formula; space group; case; theory; remark; result; experiment
U3ReO12; Im-3m; +1.5% biaxial strain in the (110) plane; LDA+U; -; net moment 0.1 μB/atom; -
tetragonal Hf2InO6Rb; P4/mmm; -; DFT-PBEsol; -; "lowest optical phonon at the zone centre (negative if imaginary) -60.82 cm⁻¹; mean electronic relative permittivity 4.388; long-wavelength refractive index (mean over directions) 2.095"; -
orthorhombic Ag3La4Pd; Pmm2; -; LDA (VWN); -; calculated band gap 0.0 eV; -
tetragonal Co2Fe5Ni; I4/mmm; -2% biaxial strain in the (001) plane; DFT-PBEsol; -; volume 11 Å³/atom; -
cubic I6K2PbSr; Fm-3m; on the lattice of K2CaPbI6; MS-B86bl; -; calculated smallest direct gap 3.410 eV; -
orthorhombic CsHgKPb; Ama2; -; DFT-r2SCAN; -; "shear modulus (Hill average) 5.05 GPa; Young's modulus (Hill average) 13.32 GPa; Poisson's ratio (Hill average) 0.320; longitudinal speed of sound in a polycrystal 1.857 km/s; transverse speed of sound in a polycrystal 0.956 km/s"; -
rhombohedral AlMnO3; R-3; -; DFT-PBEsol; not the ground state; energy of formation -2.2 eV/atom; -
IrMn3Ag2; Pm; -3% biaxial strain in the (001) plane, other dimensions held; DFT-HSE06; -; "density of states within about 0.2 eV of the Fermi level 0.380 states/eV per atom; spin polarisation near the Fermi level -17.84 %; largest spin moment on one atom 4.452 μB"; -
rhombohedral Ca2Co3Zn; R-3m; -; MS0; -; net moment 0.7 μB/atom; -
orthorhombic Ga2MgN4Sn; Pmm2; -; DFT-PBEsol; -; volume 13 Å³/atom; -
Cd5ZnSe3Te3; P3m1; -; DFT-r2SCAN; -; hole mass (harmonic mean over directions) 0.275 m_e; -
rhombohedral AlLiO6PbSn; R3; -; MACE-MPA-0 (machine-learned potential); -; "elastic constant C44 63.63 GPa; Poisson's ratio (Hill average) 0.225; longitudinal speed of sound in a polycrystal 5.517 km/s; transverse speed of sound in a polycrystal 3.287 km/s; elastic Debye temperature 477.6 K"; -
orthorhombic Bi3GaSnZn; Imm2; -; DFT-r2SCAN; -; bulk modulus 41 GPa; -
cubic Au7Ge; Fm-3m; -; DFT-HSE06; doubtful: it includes the strain energy of another functional's geometry; energy of formation 0.1 eV/atom; -
trigonal AgCu2InPt2; P3m1; -; DFT-PBEsol; -; density of states within about 0.2 eV of the Fermi level 0.351 states/eV per atom; -
monoclinic C7H6N2; P2_1; at 1 GPa; PET-OMAD-S+D3(BJ) (machine-learned potential); -; volume 8 Å³/atom; C7H6N2 (P21) at ambient pressure: volume = 9.55 Å³/atom (110 K, diffraction)
monoclinic MoS8Ti2Zr; P2/m; -2.25% uniaxial strain along [100], other dimensions held; DFT-HSE06; -; "density of states within about 0.4 eV of the Fermi level 0.106 states/eV per atom; spin polarisation near the Fermi level 71.01 %; largest spin moment on one atom 1.464 μB"; -
Ba4SiGe3; Cm; -; DFT-r2SCAN; -; "density of states within about 0.2 eV of the Fermi level 0.283 states/eV per atom; shear modulus (Hill average) 20.28 GPa; Young's modulus (Hill average) 50.54 GPa; Poisson's ratio (Hill average) 0.246; longitudinal speed of sound in a polycrystal 3.455 km/s; transverse speed of sound in a polycrystal 2.005 km/s"; -
monoclinic AgCa2S4Sc; P2/m; -1.2% uniaxial strain along [100]; DFT-HSE06; -; "calculated smallest direct gap 2.161 eV; hole mass (harmonic mean over directions) 0.569 m_e; energy relative to the unstrained cell 1.001 meV/atom; uniaxial stress, positive in tension -1.187 GPa"; -
tetragonal AgGa2MnTe4; I-42m; -; DFT-PBEsol; -; net moment 0.5 μB/atom; -
monoclinic CaFSe; C2/m; -; DFT-r2SCAN; doubtful; mean electron mass 0.83 m_e; -
monoclinic K2Se5; C2/m; -; DFT-r2SCAN; -; hole mass (harmonic mean over directions) 0.466 m_e; -
rhombohedral P4SbSc5; R-3m; -; DFT-HSE06; -; calculated band gap 0.0 eV; -
tetragonal CsLiO4Os; I-4; -; DFT-PBEsol; -; "elastic constant C44 4.40 GPa; Poisson's ratio (Hill average) 0.318; longitudinal speed of sound in a polycrystal 2.414 km/s; transverse speed of sound in a polycrystal 1.248 km/s; elastic Debye temperature 150.7 K"; -